In3Al2P5 (Imm2) / MACE-MPA-0 (machine-learned potential) / volume per atom: 24.1 Å³ per atom
In2O3 (R-3c), at 15 GPa / PBEsol / volume per atom: 11.8 Å³ per atom [lab value: In2O3 (R-3c) at ambient pressure: volume 12.61 Å³/atom (diffraction)]
AsIn3PSb (P3m1, no. 156) / PBEsol / volume per atom: 29.3 Å³ per atom
B4Mn (Immm, no. 71), magnetic moments reversed on every other (110) plane / PBEsol / volume per atom: 7.2 Å³ per atom [lab value: B4Mn (C2/m): volume 7.33 Å³/atom (diffraction)]